DFT results

With r²SCAN+rVV10, we obtain for the (010) surface plane of Nb2O5 (niobium pentoxide) in No. 59 (film 6.4 angstroms in thickness) a surface formation energy of 0.96 J/m².
With GGA-PBEsol, we obtain for the (11-20) ordered Ta0.5Nb0.5C surface in No. 187 (film 4.5 angstroms in thickness) a surface formation energy of 2.84 J/m².
Calculations on CdI2-type tin diselenide with DFT-LDA (remark: doubtful: it includes the strain energy of another functional's geometry) yield a ΔE_f of -0.33 eV/atom. Experiment gives it a formation enthalpy of -121.34 kJ/mol.
Calculations on the (100) ordered CdS0.4Se0.4Te0.2 surface in No. 119 (film 8.6 angstroms in thickness) with PBE+D3 yield a theoretical lowest direct bandgap of 1.131 eV.
With GGA-PBE, we obtain for the (010) Hf2 Mg1 O5 surface in No. 63 (film 10.4 angstroms in thickness) a surface formation energy of 1.66 J/m².
With BLYP, we obtain for a neutral missing Mn atom (V_Mn) in In1 Li1 Mn2 Te4 in No. 121 (pure-element reservoirs, 32-atom supercell) (remark: doubtful: it includes the strain energy of another functional's geometry) an E_f of 1.50 eV.
Calculations on a Ge substitutional (Ge_Sn) in α-tin in No. 227 (substituted fraction x = 1/32) with GGA-PBE (remark: doubtful) yield a substitution energy E_sub of 0.20 eV.
Calculations on Ag1 Li1 Mg2 in No. 225 with GGA-PBE yield a density of states within about 0.4 eV of the Fermi energy of 0.326 states/eV per atom.
With BLYP, we obtain for Co1 P1 W1 in No. 62 (remark: doubtful: it includes the strain energy of another functional's geometry) a ΔE_f of -0.15 eV/atom.
With DFT-LDA, we obtain for a free-standing 2D crystal of C (carbon) in No. 166 (3 monolayers) an electron work function of 4.67 eV. Measurements on C (graphene, P63/mmc) find a work function of 4.5 eV (monolayer, UPS).
Calculations on Ge1 Si4 Sn1 in No. 20 with r2SCAN meta-GGA yield an effective mass of electrons of 0.27 m0.
With PET-OMAD-S (machine-learned potential), we obtain for the (11-20) C2 Si1 W1 surface in No. 160 (film 7.7 angstroms in thickness) a surface formation energy of 2.27 J/m².
Calculations on ordered W0.5Mo0.5SeS in No. 156 with GFN1-xTB (tight binding) yield an incompressibility of 56 GPa.
Calculations on Ni substituting for Ti in BaSrTi2O6 in Amm2 (1 in 8) with r2SCAN meta-GGA yield a unit-cell parameter a of 3.931 angstrom, a lattice constant b of 7.897 angstrom, a c of 7.903 angstrom, a mean dopant-site bond length (CN = 6) of 1.928 angstrom and a relative variation of the volume per atom of -1.490 %.
With HSE06@PBE, we obtain for substitutional Ga on the C site (Ga_C) in C1 Li1 in No. 71 (substituted fraction x = 1/16) (remark: doubtful) a theoretical largest spacing between adjacent energy levels near the Fermi level of 1.726 eV.
With GGA-PBEsol, we obtain for the (100) surface plane of ZrCoH3 (zirconium cobalt hydride) in No. 63 (film 5.3 angstroms in thickness) a surface formation energy of 2.12 J/m².